{"compound": "C12H13BrO2", "space_group": "No. 5", "method": "r2SCAN+rVV10", "modulus of elasticity in shear [GPa]": 4.7, "Young's modulus of elasticity [GPa]": 12.6, "ν": 0.33, "mass density [g/cc]": 1.68, "K [GPa]": 12.2, "universal anisotropy index A^U": 1.0}
{"compound": "MnRhTiS4", "space_group": "Cm", "method": "r²SCAN", "modulus of elasticity in shear [GPa]": 39.7, "Young's modulus of elasticity [GPa]": 102, "ν": 0.28, "mass density [g/cc]": 4.60, "K [GPa]": 77.8, "universal anisotropy index A^U": 0.34}
{"compound": "CaLa2Au8", "space_group": "No. 12", "method": "r²SCAN", "modulus of elasticity in shear [GPa]": 15.1, "Young's modulus of elasticity [GPa]": 42.7, "ν": 0.42, "mass density [g/cc]": 12.6, "K [GPa]": 84.5, "universal anisotropy index A^U": 5.5}
{"compound": "Sr3Au2Ga4", "space_group": "C2/m", "method": "r²SCAN", "modulus of elasticity in shear [GPa]": 17.3, "Young's modulus of elasticity [GPa]": 45.1, "ν": 0.31, "mass density [g/cc]": 6.80, "K [GPa]": 24.0, "universal anisotropy index A^U": 11}
{"compound": "TaNiAu2", "space_group": "No. 99", "method": "r²SCAN", "modulus of elasticity in shear [GPa]": 33.5, "Young's modulus of elasticity [GPa]": 94.7, "ν": 0.41, "mass density [g/cc]": 16.7, "K [GPa]": 181, "universal anisotropy index A^U": 2.3}
{"compound": "Sc3Co2NiSn3", "space_group": "No. 189", "method": "r²SCAN", "modulus of elasticity in shear [GPa]": 62.6, "Young's modulus of elasticity [GPa]": 158, "ν": 0.26, "mass density [g/cc]": 7.04, "K [GPa]": 109, "universal anisotropy index A^U": 0.50}
{"compound": "Ca4Mn2O7", "space_group": "No. 64", "method": "r2SCAN+U", "modulus of elasticity in shear [GPa]": 61.6, "Young's modulus of elasticity [GPa]": 157, "ν": 0.28, "mass density [g/cc]": 3.92, "K [GPa]": 113, "universal anisotropy index A^U": 0.87}
{"compound": "LiWSbO6", "space_group": "No. 60", "method": "r²SCAN", "modulus of elasticity in shear [GPa]": 59.7, "Young's modulus of elasticity [GPa]": 147, "ν": 0.23, "mass density [g/cc]": 6.64, "K [GPa]": 89.2, "universal anisotropy index A^U": 0.43}
{"compound": "LaN", "space_group": "No. 59", "method": "r²SCAN", "modulus of elasticity in shear [GPa]": 43.7, "Young's modulus of elasticity [GPa]": 117, "ν": 0.34, "mass density [g/cc]": 6.79, "K [GPa]": 120, "universal anisotropy index A^U": 3.4, "measured": "LaN (cubic, Fm-3m): density 6.73 g/cm³ (298 K); LaN (rocksalt (B1), Fm-3m): bulk modulus 135 GPa (powder, 300 K, high-pressure XRD)"}
{"compound": "GaBi", "space_group": "P21/m", "method": "r2SCAN+rVV10", "modulus of elasticity in shear [GPa]": 7.1, "Young's modulus of elasticity [GPa]": 20.3, "ν": 0.43, "mass density [g/cc]": 8.89, "K [GPa]": 50.1, "universal anisotropy index A^U": 25}
{"compound": "LiBF4", "space_group": "No. 152", "method": "r²SCAN", "modulus of elasticity in shear [GPa]": 6.4, "Young's modulus of elasticity [GPa]": 16.2, "ν": 0.26, "mass density [g/cc]": 2.13, "K [GPa]": 10.7, "universal anisotropy index A^U": 0.54, "measured": "density 1.967 g/cm³"}
{"compound": "Mg2Ir3Ge2", "space_group": "No. 166", "method": "r²SCAN", "modulus of elasticity in shear [GPa]": 59.3, "Young's modulus of elasticity [GPa]": 158, "ν": 0.33, "mass density [g/cc]": 11.6, "K [GPa]": 148, "universal anisotropy index A^U": 1.6}
{"compound": "NdZn2", "space_group": "No. 74", "method": "r²SCAN", "modulus of elasticity in shear [GPa]": 25.6, "Young's modulus of elasticity [GPa]": 66.9, "ν": 0.31, "mass density [g/cc]": 7.21, "K [GPa]": 56.3, "universal anisotropy index A^U": 0.81}
{"compound": "C6H2O2N2Cl2", "space_group": "No. 2", "method": "r2SCAN+rVV10", "modulus of elasticity in shear [GPa]": 6.9, "Young's modulus of elasticity [GPa]": 17.7, "ν": 0.28, "mass density [g/cc]": 1.89, "K [GPa]": 12.6, "universal anisotropy index A^U": 3.9}
{"compound": "KNH2SO3", "space_group": "Pbcm", "method": "r²SCAN", "modulus of elasticity in shear [GPa]": 12.5, "Young's modulus of elasticity [GPa]": 32.2, "ν": 0.29, "mass density [g/cc]": 2.23, "K [GPa]": 25.4, "universal anisotropy index A^U": 0.47}
{"compound": "Mg3MnCl8", "space_group": "No. 166", "method": "r2SCAN+U+rVV10", "modulus of elasticity in shear [GPa]": 13.6, "Young's modulus of elasticity [GPa]": 34.3, "ν": 0.26, "mass density [g/cc]": 2.55, "K [GPa]": 20.2, "universal anisotropy index A^U": 3.6}
{"compound": "Hf3CoRh2", "space_group": "No. 123", "method": "r²SCAN", "modulus of elasticity in shear [GPa]": 57.1, "Young's modulus of elasticity [GPa]": 155, "ν": 0.35, "mass density [g/cc]": 13.2, "K [GPa]": 176, "universal anisotropy index A^U": 0.55}
{"compound": "Sr3Mn2VO9", "space_group": "No. 13", "method": "r2SCAN+U", "modulus of elasticity in shear [GPa]": 86.9, "Young's modulus of elasticity [GPa]": 220, "ν": 0.26, "mass density [g/cc]": 5.50, "K [GPa]": 153, "universal anisotropy index A^U": 0.86}
{"compound": "W2NCl8", "space_group": "P-1", "method": "r2SCAN+U+rVV10", "modulus of elasticity in shear [GPa]": 9.1, "Young's modulus of elasticity [GPa]": 22.7, "ν": 0.24, "mass density [g/cc]": 4.12, "K [GPa]": 12.3, "universal anisotropy index A^U": 2.8}
{"compound": "Sr3Rh4Ga4", "space_group": "No. 217", "method": "r²SCAN", "modulus of elasticity in shear [GPa]": 36.8, "Young's modulus of elasticity [GPa]": 97.4, "ν": 0.32, "mass density [g/cc]": 6.82, "K [GPa]": 91.9, "universal anisotropy index A^U": 0.01}
{"compound": "Be3Mn4Si3O12Te", "space_group": "No. 218", "method": "r2SCAN+U", "modulus of elasticity in shear [GPa]": 45.8, "Young's modulus of elasticity [GPa]": 122, "ν": 0.33, "mass density [g/cc]": 3.60, "K [GPa]": 120, "universal anisotropy index A^U": 0.23}
{"compound": "CuNb2Se4", "space_group": "P3m1", "method": "r2SCAN+rVV10", "modulus of elasticity in shear [GPa]": 30.4, "Young's modulus of elasticity [GPa]": 78.2, "ν": 0.29, "mass density [g/cc]": 6.61, "K [GPa]": 58.4, "universal anisotropy index A^U": 2.6}
{"compound": "Sr6MgIn5", "space_group": "Immm", "method": "r²SCAN", "modulus of elasticity in shear [GPa]": 17.6, "Young's modulus of elasticity [GPa]": 43.8, "ν": 0.25, "mass density [g/cc]": 4.61, "K [GPa]": 28.8, "universal anisotropy index A^U": 2.5}
{"compound": "Sr2FeScO5", "space_group": "No. 36", "method": "r2SCAN+U", "modulus of elasticity in shear [GPa]": 62.0, "Young's modulus of elasticity [GPa]": 157, "ν": 0.26, "mass density [g/cc]": 4.91, "K [GPa]": 108, "universal anisotropy index A^U": 0.22}
{"compound": "Ir2TaGa", "space_group": "No. 123", "method": "r²SCAN", "modulus of elasticity in shear [GPa]": 128, "Young's modulus of elasticity [GPa]": 333, "ν": 0.30, "mass density [g/cc]": 17.8, "K [GPa]": 274, "universal anisotropy index A^U": 0.13}
{"compound": "AlCr3VS8", "space_group": "R3m", "method": "r²SCAN", "modulus of elasticity in shear [GPa]": 40.9, "Young's modulus of elasticity [GPa]": 102, "ν": 0.25, "mass density [g/cc]": 3.43, "K [GPa]": 68.4, "universal anisotropy index A^U": 0.22}
{"compound": "Ti3P", "space_group": "P42/n", "method": "r²SCAN", "modulus of elasticity in shear [GPa]": 87.2, "Young's modulus of elasticity [GPa]": 219, "ν": 0.26, "mass density [g/cc]": 4.72, "K [GPa]": 150, "universal anisotropy index A^U": 0.01, "measured": "density 4.64 g/cm³ (X-ray)"}
{"compound": "NaHf2VF11", "space_group": "No. 12", "method": "r2SCAN+U", "modulus of elasticity in shear [GPa]": 29.1, "Young's modulus of elasticity [GPa]": 77.0, "ν": 0.32, "mass density [g/cc]": 4.94, "K [GPa]": 68.5, "universal anisotropy index A^U": 6.6}
{"compound": "Mg16InAl12", "space_group": "Cm", "method": "r²SCAN", "modulus of elasticity in shear [GPa]": 25.2, "Young's modulus of elasticity [GPa]": 65.6, "ν": 0.30, "mass density [g/cc]": 2.39, "K [GPa]": 54.3, "universal anisotropy index A^U": 0.44}
{"compound": "Ca2ZnIn3", "space_group": "No. 8", "method": "r²SCAN", "modulus of elasticity in shear [GPa]": 28.5, "Young's modulus of elasticity [GPa]": 70.9, "ν": 0.25, "mass density [g/cc]": 5.33, "K [GPa]": 45.7, "universal anisotropy index A^U": 0.26}
{"compound": "Y2CuAuAl6", "space_group": "No. 99", "method": "r²SCAN", "modulus of elasticity in shear [GPa]": 47.4, "Young's modulus of elasticity [GPa]": 122, "ν": 0.29, "mass density [g/cc]": 5.31, "K [GPa]": 95.9, "universal anisotropy index A^U": 0.80}
{"compound": "ErMnGe", "space_group": "No. 62", "method": "r²SCAN", "modulus of elasticity in shear [GPa]": 55.8, "Young's modulus of elasticity [GPa]": 138, "ν": 0.23, "mass density [g/cc]": 8.46, "K [GPa]": 85.0, "universal anisotropy index A^U": 0.52}